Simulation summary

At the r2SCAN level, tetragonal double perovskite strontium zinc tungstate shows a cell volume per atom of 12.5 Å³/atom. When Sr2ZnWO6 (Fm-3m) is measured, the volume is 12.59 Å³/atom (diffraction).

According to r2SCAN, CdGa2S4 (space group P-42c) has a cell volume per atom of 22.4 Å³/atom. Experimentally, CdGa2S4 (I-4) has a volume of 22.37 Å³/atom (diffraction).